formula	space group	case	method	remark	result	experiment
B2NP	P3m1, #156	at 6 GPa	GFN1-xTB (tight binding)	-	volume 9.2 Å³/atom	-
InAu7O4	C2/m	+1% biaxial strain in the (100) plane	DFT (PBE)	doubtful	lattice constant a 7.108 Å; mean distance to the nearest neighbour 2.113 Å; shortest distance from O to its first shell of neighbours 2.066 Å; longest distance from O to its first shell of neighbours 2.124 Å	-
CdI2-type MgI2	P-3m1	-1.6% biaxial strain in the (0001) plane	optB88-vdW	-	volume 34.4 Å³/atom	unstrained MgI2 (P-3m1): volume 34.18 Å³/atom (150 K, diffraction)
Sr2CrSnO6	Fm-3m, #225	-	DFT (PBEsol)	-	formation energy -2.37 eV/atom	-
K2CoSe2	Ibam, #72	spins alternating (001) planes	RPBE	-	net magnetic moment 0.00 μB/atom	-
GaSBr	Pmmn, #59	-2.4% uniaxial strain along [010]	PBE+D3(BJ)	without LO-TO splitting	highest zone-center phonon frequency 366 cm-1	-
cubic perovskite calcium manganite	-	at 2.5 GPa	DFT (PBEsol)	-	bulk modulus 210 GPa	CaMnO3 (orthorhombic perovskite, Pnma): bulk modulus 154.4 GPa (powder, energy-dispersive XRD under pressure)
LiFe5F12	Cmmm, #65	-	PBE+U	-	net magnetic moment 0.28 μB/atom	-
ZrRh	Pm-3m, #221	-	r2SCAN meta-GGA	-	density of states within about 0.2 eV of the Fermi level 0.896 states/eV per atom; mean Fermi velocity 5.794 10⁵ m/s	-
ordered ZnSe0.5Te0.5	P3m1, #156	-	DFT (PBEsol)	-	density 5.566 g/cm³; mean distance to the nearest neighbour 2.492 Å; lattice constant a 4.135 Å; lattice constant c 6.796 Å; shortest distance from Zn to another atom 2.443 Å	-
Mg4SnSiO8	F-43m	-	DFT (PBE)	-	lowest optical phonon at the zone centre (negative if imaginary) 160.6 cm⁻¹; mean electronic relative permittivity 3.385; long-wavelength refractive index (mean over directions) 1.840; birefringence (extraordinary less ordinary index) 0.000	-
BST50	Fm-3m, #225	+3.38% shear strain between [001] and [110]	WC	-	hole mass (harmonic mean over directions) 1.231 m_e	-
ordered Si0.5Ge0.5	C2/m, #12	-	r2SCAN meta-GGA	-	theoretical smallest direct gap 1.109 eV	-
titanium dioxide	Pnma, #62	-	HSEsol	-	theoretical band gap 4.68 eV	TiO2 (phase not stated): band gap 3.0 eV (bulk)
AlIn3N4	Cm	-0.75% biaxial strain in the (010) plane	PET-OMAD-S+D3(BJ) (machine-learned potential)	-	volume 13.8 Å³/atom	-
Re3MoO12	I4mm, #107	at 6 GPa	DFT-LDA	doubtful	density of states within about 0.4 eV of the Fermi level 0.181 states/eV per atom	-
MnWO4	P2/c	no spin	PBE0	-	theoretical band gap 0.00 eV	-
PtSe2	-	sheet, +1.5% biaxial strain in its plane	GFN1-xTB (tight binding)	-	lowest optical phonon at the zone centre (negative if imaginary) 145.7 cm⁻¹	-
ScVZn2	P4/mmm, #123	spins alternating (100) planes	DFT (PBEsol)	-	net magnetic moment 0.00 μB/atom	-
Au2ZnSnSe4	I-42m, #121	-	r2SCAN meta-GGA	-	lattice constant a 5.835 Å; lattice constant c 12.23 Å; density 7.129 g/cm³; mean distance to the nearest neighbour 2.528 Å	-
AgLiO	P4/mmm	-	r2SCAN meta-GGA	-	volume 11.9 Å³/atom	-
CaMg	R-3m, #166	R-3m order	PBE+D3(BJ)	-	volume 32.5 Å³/atom	-
NiFeO3	R32, #155	-	DFT (PBE)	-	formation energy -0.99 eV/atom	-
ordered Sn0.625Ge0.375O	Cm, #8	at 0.5 GPa	rev-vdW-DF2	-	hole mass (harmonic mean over directions) 1.731 m_e	-
PtMgO2	R-3m, #166	-	PW91	-	volume 11.6 Å³/atom	-
Au	Fm-3m	+1.6% uniaxial strain along [001]	PET-OMat-S (machine-learned potential)	-	energy relative to the unstrained cell 0.137 meV/atom; uniaxial stress, positive in tension 0.214 GPa	-
NbMnB4	Pmmm, #47	-1.5% uniaxial strain along [010]	MACE-MPA-0 (machine-learned potential)	-	volume 8.6 Å³/atom	-
ZrMoTe8	P422, #89	-	DFT (PBE)	-	density of states within about 0.2 eV of the Fermi level 0.290 states/eV per atom	-
ordered Mg0.25Zn0.75O	Pm, #6	+2.25% shear strain between [001] and [100]	PBE0@PBE	-	theoretical band gap 3.84 eV	Mg0.25Zn0.75O (alloy, P63mc): band gap 3.83 eV (film, optical absorption)
vanadium(III) oxyfluoride	Pnma, #62	-	MACE-MPA-0 (machine-learned potential)	-	volume 10.3 Å³/atom	-
hexagonal nickel antimonide	-	-	r2SCAN meta-GGA	without LO-TO splitting	highest zone-center phonon frequency 257 cm-1	-
MoCo	R-3m, #166	-1.5% biaxial strain in the (0001) plane	EAM (force field)	-	energy relative to the unstrained cell 5.013 meV/atom; mean in-plane stress, positive in tension -3.990 GPa	-